First-principles data

[PET-OMat-S (machine-learned potential)] InGaAlSb3 (Imm2): G_Hill = 23.06 GPa, Young's modulus (Voigt–Reuss–Hill average) = 58.51 GPa, Hill-averaged Poisson ratio = 0.269, theoretical Vickers hardness (H_v, empirical model) = 3.482 GPa, polycrystalline P-wave velocity = 3.835 km s⁻¹, polycrystalline transverse sound velocity = 2.156 km s⁻¹
[DFT (LDA)] ordered In0.5Ga0.5Se0.25Te0.75 (Fmm2), ε_biax = -2.25% in the (001) plane, all other strains zero: energy relative to the unstrained structure = 9.146 meV/atom, average in-plane normal stress (+ tensile, − compressive) = -2.441 GPa
[DFT-PBEsol] NaMgF3 (Pnma), +2.25% (001) biaxial strain: energy relative to the unstrained structure = 4.894 meV/atom, average in-plane normal stress (+ tensile, − compressive) = 2.986 GPa
[PET-OMat-S (machine-learned potential)] FeGa2Se4 (I-42m): G_Hill = 20.56 GPa, Young's modulus (Voigt–Reuss–Hill average) = 51.96 GPa, max. Γ phonon freq. (computed cell) = 255.0 cm^-1, Hill-averaged Poisson ratio = 0.264, polycrystalline P-wave velocity = 3.624 km s⁻¹, polycrystalline transverse sound velocity = 2.053 km s⁻¹
[PBEsol+D3(BJ)] SnS2, sheet, +1.5% biaxial strain in its plane: hole conductivity effective mass (directional harmonic mean) = 0.453 mₑ, energy relative to the unstrained structure = 4.792 meV/atom, mean in-plane stress (σ_xx + σ_yy)/2 (negative in compression) = 1.285 N/m
[PET-MAD-S 1.6 (machine-learned potential)] CuPt-ordered In0.5Al0.5P (R3m): V/N = 23.0 Å³ per atom
[TASK] α-CuInSe2, +2.4% (100) biaxial strain: calculated E_g^dir = 0.327 eV [observed: unstrained CuInSe2 (chalcopyrite, I-42d): band gap 1.02 eV (300 K)]
[DFT-HSE06] Ba2MnMoO6 (Fm-3m), pressure: 4 GPa: maximum site-projected spin moment = 4.108 μB [observed: Ba2MnMoO6 (cubic rock-salt-ordered double perovskite, Fm-3m) at ambient pressure: ordered moment 4.04 μB (powder, for Mn, neutron diffraction)]
[SevenNet-0 (machine-learned potential)] ScGa2AlO6 (R-3), R-3 ordering, 0% unlike pairs: ΔH_f = -2.55 eV atom⁻¹
[DFT (LDA)] ordered Hf0.5Zr0.5O2 (P-4m2), +0.8% (001) biaxial strain: relative change in the (001) interplanar spacing = -0.335 %
[PBE0@PBE] ZrCl4 (P2/c), -1.5% uniaxial deformation along [010]: calculated band-gap energy = 5.88 eV
[GFN1-xTB (tight binding)] CSi3 (P3m1) (remark: without LO-TO splitting): highest optical phonon frequency at Γ = 631 cm^-1
[PBE+U] Lu2Ni2O5 (Pbam): a = 6.016 angstrom, unit cell dimension b = 8.736 angstrom, unit-cell parameter c = 3.816 angstrom
[DFT-PBEsol] In2Ga (Fmmm), Fmmm order: electronic DOS in a window of about ±0.4 eV centered on the Fermi energy = 0.426 states/eV per atom
[DFT-PBEsol] ordered Ge0.5Si2.5N4 (I-4), +0.8% (001) biaxial strain (remark: doubtful): hole conductivity effective mass (directional harmonic mean) = 1.305 mₑ
[r²SCAN+rVV10] Ge2Si5C5 (P3m1), pressure: 0.5 GPa: electronic DOS in a window of about ±0.4 eV centered on the Fermi energy = 0.198 states/eV per atom
[PET-MAD-S 1.6 (machine-learned potential)] ordered GeSSe0.25Te0.75 (R3m): V/N = 24.2 Å³ per atom
[DFT-PBEsol] Mn2NiPdSb2 (R3m): electronic DOS in a window of about ±0.2 eV centered on the Fermi energy = 0.266 states/eV per atom, spin polarisation of the electronic states near the Fermi level = 79.07 %, maximum site-projected spin moment = 3.672 μB
[PBE+rVV10L] FeNiO3 (R-3): electronic DOS in a window of about ±0.2 eV centered on the Fermi energy = 0.628 states/eV per atom, maximum site-projected spin moment = 1.300 μB
[MACE-MPA-0 (machine-learned potential)] hexagonal Rb3Sb (P63/mmc), -3% uniaxial deformation along [1-100]: energy relative to the unstrained structure = 1.502 meV/atom, uniaxial normal stress (compression negative) = -0.333 GPa
[DFT-r2SCAN] NbWMoSi6 (Fmm2), +2.4% (001) biaxial strain: a = 4.678 angstrom, unit cell dimension b = 8.116 angstrom, unit-cell parameter c = 13.60 angstrom, mass density = 6.962 g/cm³, avg. NN distance r_NN = 2.620 angstrom, minimum first-shell distance around Nb = 2.643 angstrom
[HSE06@PBE] zircon-type LaPO4: calculated E_g^dir = 7.868 eV [observed: LaPO4 (P21/c): band gap 8.7 eV]
[DFT-PBEsol] CuPt-ordered In0.5Ga0.5P (R3m), ε_biax = +3% in the (0001) plane, all other strains zero: hole conductivity effective mass (directional harmonic mean) = 0.195 mₑ, energy relative to the unstrained structure = 20.60 meV/atom, average in-plane normal stress (+ tensile, − compressive) = 4.604 GPa
[DFT-PBEsol] ordered In0.2Ga0.4Al0.4As (I-4m2), ε_biax = +3% in the (001) plane, all other strains zero (remark: doubtful: the gap is so narrow that the bands may be inverted): electron effective mass = 0.02 mₑ